Calculated properties

At the HSE12 level, orthorhombic Au₆Sn₂Bi₃Sb (gold tin bismuth antimonide) (space group Amm2) (ε = +1.6% along [001], all other strain components zero) shows a calculated band-gap energy of 0.00 eV.
At the r2SCAN+rVV10 level, hexagonal CdSiN₂ (space group P6̄m2) (keeping the ZnSiN₂ lattice) shows a calculated band-gap energy of 0.00 eV.
At the rVV10 level, trigonal NaLiNb₂S₄ (sodium lithium niobium sulfide) (space group P3̄m1) shows a direction-averaged hole mass mh (harmonic mean) of 0.632 m0, a Voigt–Reuss–Hill shear modulus of 52.31 GPa, a Young's modulus (Voigt–Reuss–Hill average) of 128.7 GPa, an elastic stiffness constant C11 of 172.1 GPa and an elastic stiffness constant C12 of 49.59 GPa.
According to r2SCAN, trigonal In₃AlP₂Sb₂ (space group P3m1) (keeping the In₃AlAs₂Sb₂ lattice) has an average distance from each atom to its closest neighbor of 2.627 Å and an average distance from the P site to its 4 nearest neighbors of 2.605 Å.
At the PET-OMat-S (machine-learned potential) level, tetragonal magnesium boron nitride (space group P4/mmm) shows an incompressibility of 111 GPa.
At the SCAN level, tetragonal Hf-Sn compound Hf₂Sn (space group I4/mcm) shows a calculated band-gap energy of 0.00 eV.
At the rVV10 level, monoclinic C₄Te₆ (space group P2₁/c) shows a lowest zone-center optical phonon frequency (negative if imaginary) of 27.32 cm^-1.
According to PBEsol+DMFT, MoP (space group P-6m2) (+2% biaxial strain in the (11-20) plane, other dimensions held) has a max. long-lived d moment (PM state) of 0.070 Bohr magnetons, a maximum instantaneous local moment of a d shell of 1.730 Bohr magnetons and a mass enhancement m*/m of 1.097.
According to SevenNet-0 (machine-learned potential), Pb2LiCuS2F2 (space group P-4m2) (remark: without LO-TO splitting) has a maximum zone-center phonon frequency (no LO-TO splitting) of 367 cm^-1.
At the PBEsol level, calcium ferrite-type CaAl2O4 (space group Pnma) shows a calculated Eg^dir of 4.801 eV.
According to HSE06, monoclinic Fr-Cu-Ag-Bi compound Fr₃CuAg₂Bi₂ (space group C2/m) has a calculated Eg^dir of 1.715 eV and a direction-averaged hole mass mh (harmonic mean) of 0.577 m0.
At the r2SCAN+D3(BJ) level, monoclinic C₈H₄N₂S₂ (space group P2₁/c) (pressure: 4 GPa) (remark: doubtful) shows an effective mass of electrons of 3.54 m0.
According to HSE06, rhombohedral SrRhH₆ (strontium rhodium hydride) (space group R3̄m) has an electronic density of states near the Fermi level (within about 0.2 eV) of 0.303 states/eV per atom.
According to SevenNet-l3i5 (machine-learned potential), tetragonal Ru-Co compound RuCo₈ (space group I4/mmm) (remark: without LO-TO splitting) has a maximum zone-center phonon frequency (no LO-TO splitting) of 266 cm^-1.
At the PBEsol level, Zr3Ta3Ir2 (space group Pmm2) shows a ΔHf of -0.44 eV per atom.
According to rVV10, triclinic C₁₆H₁₁BrO (space group P1) has a calculated band-gap energy of 2.09 eV.
At the r2SCAN level, AgZn2GaO4 (space group C2) shows a volume per atom of 12.7 Å³/atom.
According to MACE-MPA-0 (machine-learned potential), ScAl2B6 (space group P6/mmm) has a Voigt–Reuss–Hill shear modulus of 111.8 GPa, a Young's modulus (Voigt–Reuss–Hill average) of 284.4 GPa, an elastic stiffness constant C11 of 435.1 GPa, an elastic stiffness constant C12 of 136.4 GPa, an elastic stiffness constant C13 of 96.69 GPa and an elastic stiffness constant C33 of 358.1 GPa.
According to PET-MAD-S 1.6 (machine-learned potential), triclinic Mg₃CuTi₄N₈ (magnesium copper titanium nitride) (space group P1) has a ΔHf of -1.36 eV per atom.
At the HSE06 level, orthorhombic Pt-Pd-Cu compound PtPd₄Cu₃ (space group Pmmm) shows a volume per atom of 14.0 Å³/atom.
According to HSE06+D3, orthorhombic POI₃ (space group Pmn2₁) (ε = +1.5% along [001], all other strain components zero) (remark: doubtful: the differences between the cells may be largely numerical noise or rounding) has a calculated Eg^dir of 3.265 eV.
According to PET-OMAD-S (machine-learned potential), D022 niobium trialuminide has a volume per atom of 15.7 Å³/atom.
According to r2SCAN, tetragonal La₂P (lanthanum phosphide) (space group I4/mmm) has an a of 4.392 Å, a lattice parameter c of 17.05 Å, a density ρ of 6.236 g/cc, an average distance from each atom to its closest neighbor of 3.107 Å, a shortest center-to-vertex distance in the La coordination polyhedron of 3.106 Å and a longest La bond length in the first coordination shell of 3.204 Å.
According to r2SCAN, tetragonal PbSbNO₂ (space group P4/mmm) has an electronic density of states near the Fermi level (within about 0.2 eV) of 0.092 states/eV per atom.
According to r2SCAN+D3(BJ), rhombohedral Y₃InTe₆ (yttrium indium telluride) (space group R3m) (keeping the Bi₃InTe₆ lattice) has an average distance from each atom to its closest neighbor of 3.000 Å and an average distance from the Y site to its 6 nearest neighbors of 3.091 Å.
According to PET-MAD-S 1.6 (machine-learned potential), monoclinic Zr₂Ti₂MoC₄ (zirconium titanium molybdenum carbide) (space group Cm) ((001)-plane biaxial strain: -4.5%) has a volume per atom of 11.6 Å³/atom.
At the r2SCAN level, tetragonal Sr₂Mn₂OSe₂F₂ (space group I4/mmm) (ferromagnetic (101) sheets with alternating magnetization) shows a calculated band-gap energy of 1.41 eV.
According to HSE06, tetragonal potassium hexabromotellurate (space group I4/m) has a calculated band-gap energy of 2.91 eV. In experiments on K2TeBr6 (P21/c), the optical gap is 2.17 eV (optical).
According to LAK, Ba2ZnMoO6 (space group Fm-3m) (remark: doubtful) has a direction-averaged hole mass mh (harmonic mean) of 0.896 m0.
At the MEAM (force field) level, orthorhombic Fe-Ni compound FeNi₅ (space group Cmmm) shows a Voigt–Reuss–Hill shear modulus of 88.86 GPa, a Young's modulus (Voigt–Reuss–Hill average) of 229.5 GPa, a Hill-averaged Poisson ratio of 0.291, a polycrystalline longitudinal elastic wave velocity vl of 5.895 km s⁻¹, a speed of sound (shear waves, polycrystal) of 3.199 km s⁻¹ and a Debye temperature from elastic constants of 475.9 K.
At the SevenNet-l3i5 (machine-learned potential) level, cubic Rb₃CrS₄ (rubidium chromium sulfide) (space group I4̄3m) shows a ΔHf of -0.94 eV per atom.
At the PBEsol level, orthorhombic MgIrRuMnC (space group Pmmm) (remark: not the ground state) shows a magnetization M of 0.53 μ_B/atom.